HSE06 hybrid DFT run on Ac2BeO4 [P21/c] finished: volume = 13.7 Å³/atom
r2SCAN meta-GGA run on cubic SnAgIr₂ [No. 225] finished: volume = 16.1 Å³/atom
r²SCAN+rVV10 run on rhombohedral In₄CdP₄S [No. 160] finished: volume = 25.4 Å³/atom
r²SCAN+rVV10 run on trigonal Rh₂Pt₄Pd₉Cs₂Te₃₀ [No. 162] finished: volume = 26.5 Å³/atom
r2SCAN meta-GGA run on hexagonal Ir₂Co [No. 194] finished: volume = 13.3 Å³/atom
r²SCAN+rVV10 run on orthorhombic HgBaKS₂F [No. 59] finished: volume = 24.4 Å³/atom
r²SCAN+rVV10 run on tetragonal GaInNa₂Ge₄N₈ [No. 81] finished: volume = 12.2 Å³/atom
r2SCAN meta-GGA run on orthorhombic Al₃YC₃ [No. 61] finished: volume = 12.5 Å³/atom
r2SCAN meta-GGA run on orthorhombic Al₂Ba [No. 74] finished: volume = 27.2 Å³/atom
r2SCAN meta-GGA run on tetragonal silver hexafluorotantalate [No. 132] finished: volume = 14.7 Å³/atom; vs observed: volume 14.98 Å³/atom (diffraction)
rev-vdW-DF2 run on Zr5Sn6Se16 [Cm] finished: volume = 26.8 Å³/atom
r2SCAN meta-GGA run on trigonal Al₂Cd₂Hf₈N₅ [No. 164] finished: volume = 15.2 Å³/atom